{"compound": "orthorhombic TaGe", "space_group": "Immm", "method": "r2SCAN", "reflectance at a wavelength of 450 nm [%]": 46, "reflectance at a wavelength of 550 nm [%]": 48, "reflectance at a wavelength of 633 nm [%]": 53, "reflectance at a wavelength of 650 nm [%]": 53}
{"compound": "SrRuF6", "space_group": "R-3m", "method": "r2SCAN", "energy separation to the next valence band of the same spin [eV]": 0.72}
{"compound": "cubic Cr4MgCu3O12", "space_group": "Im-3", "method": "r²SCAN+U", "V/N [Å³ per atom]": 9}
{"compound": "Nb6FeSn2", "space_group": "P-62m", "method": "r2SCAN", "mean net atomic charge of Nb from Bader analysis [e]": 0.60, "mean net atomic charge of Fe from Bader analysis [e]": -1.37, "mean net atomic charge of Sn from Bader analysis [e]": -1.12}
{"compound": "triclinic C19H13ClN2", "space_group": "P-1", "method": "r²SCAN+rVV10", "conduction-band effective mass along the ac-plane normal [m0]": 1.9, "electron eff. mass (11° off the (100) normal) [m0]": 4.4, "electron m* at 9° relative to the c axis [m0]": 6.1}
{"compound": "orthorhombic SnPd2Mg3", "space_group": "Cmmm", "method": "r2SCAN", "worst-axis ρ0λ [×10⁻¹⁶ Ω m²]": 29.6}
{"compound": "Zr2Rh5As", "space_group": "Pbam", "method": "r2SCAN", "ε2^inter(0.5 eV)": 57, "ε2^inter(0.75 eV)": 38, "ε2^inter(1 eV)": 30, "ε2^inter(1.25 eV)": 34, "ε2^inter(1.5 eV)": 31, "ε2^inter(2 eV)": 28}
{"compound": "orthorhombic AlZnCsAs2", "space_group": "Cmme", "method": "r²SCAN+rVV10", "electron effective mass mn* (density of states) [m0]": 0.62, "effective density of states for electrons at T = 300 K [per cm³]": 1.2e+19, "spacing of the two lowest CBs [eV]": 0.00, "valence-band hole effective mass [m0]": 0.78, "hole DOS effective mass [m0]": 1.2, "Nv at 300 K [per cm³]": 3.4e+19}
{"compound": "orthorhombic Pt6Rh5Ru", "space_group": "Immm", "method": "r2SCAN", "net spin moment [μB/atom]": 0.0}
{"compound": "cubic Ga4Pt13Y6", "space_group": "Im-3m", "observed": "volume = 18.33 Å³/atom (293 K, diffraction)", "method": "r2SCAN", "V/N [Å³ per atom]": 19}
{"compound": "triclinic Zn13Pt2", "space_group": "P-1", "method": "r2SCAN", "average QTAIM atomic volume of Pt [Å^3]": 20.4, "average QTAIM atomic volume of Zn [Å^3]": 13.6}
{"compound": "monoclinic Ga2FeZr8", "space_group": "C2/m", "method": "r2SCAN", "average QTAIM atomic volume of Zr [Å^3]": 19.4, "average QTAIM atomic volume of Fe [Å^3]": 23.0, "average QTAIM atomic volume of Ga [Å^3]": 24.8}
{"compound": "SeS", "space_group": "Fddd", "method": "r²SCAN+rVV10", "hole mass along the a-axis [m0]": 0.82, "mh* along c [m0]": 1.1, "hole effective mass along b [m0]": 1.3}
{"compound": "orthorhombic GaPdIrMg", "space_group": "Pmmm", "method": "r2SCAN", "bare Drude plasma energy [eV]": 5.71, "smallest eigenvalue of the unscreened plasma frequency tensor [eV]": 4.73, "ħω of the lowest plasmon [eV]": 19.10, "−ε1/ε2 at 633 nm": 0.24, "percentage of solar radiation absorbed by an opaque slab [%]": 40, "visible light transmission (VLT) through a 10 nm film [%]": 32}
{"compound": "Sn(SO4)2·2H2O", "space_group": "P21/c", "method": "r²SCAN+rVV10", "mean net atomic charge of Sn from Bader analysis [e]": 2.72, "mean net atomic charge of H from Bader analysis [e]": 0.68, "mean net atomic charge of S from Bader analysis [e]": 4.08, "mean net atomic charge of O from Bader analysis [e]": -1.36}
{"compound": "rhombohedral UY3Cs3Se8", "space_group": "R-3m", "method": "r²SCAN+rVV10", "mean net atomic charge of Cs from Bader analysis [e]": 0.79, "mean net atomic charge of Y from Bader analysis [e]": 1.97, "mean net atomic charge of U from Bader analysis [e]": 2.00, "mean net atomic charge of Se from Bader analysis [e]": -1.29}